K2TeS4 in P1 | r2SCAN+rVV10 | formation energy -0.6 eV atom⁻¹
SrAs₂O₆ in P3̄1m | the RPA on formation and cohesion (on r2SCAN's orbitals) (remark: from grey As) | random-phase-approximation (RPA) formation energy -2.059 eV atom⁻¹
Ca₅Ac₂ in I4/mmm | r2SCAN | shear modulus of elasticity 11 GPa | Young's modulus 27 GPa
zinc-blende InSb | r2SCAN+rVV10 | formation energy -0.2 eV atom⁻¹ [measured: formation enthalpy -30.5 kJ/mol]
RbNi2In9 in P6/mmm | r2SCAN | density 7.07 g/cm3 | energy relative to the most stable decomposition products 5 meV atom⁻¹ | energy of cohesion 2.83 eV atom⁻¹ | N(E_F) 0.28 per eV per atom
LaMnSi in P4/nmm | r2SCAN | B_0 61 GPa
CuMg₂GaS₄ in I4̄2m | r2SCAN | shear modulus of elasticity 27 GPa | Young's modulus 71 GPa
LiMoO(PO₄) in P1̄ | r2SCAN+DMFT at 600 K | fractional character of one magnetic ion type at the poorer band-gap edge from DMFT 34 %
CaLa₂H₈ in Immm | r2SCAN | shear modulus of elasticity 45 GPa | Young's modulus 109 GPa
HfVW in Imma, (211) surface | r2SCAN | surface formation energy 2.7 J/m²
BaCuScS₃ in Cmcm | r2SCAN | density 4.43 g/cm3 | energy relative to the most stable decomposition products -67 meV atom⁻¹ | energy of cohesion 5.03 eV atom⁻¹
BaCaMgAs₂ in Cmc2₁ | r2SCAN+rVV10 | density 4.18 g/cm3 | energy relative to the most stable decomposition products -34 meV atom⁻¹ | energy of cohesion 3.79 eV atom⁻¹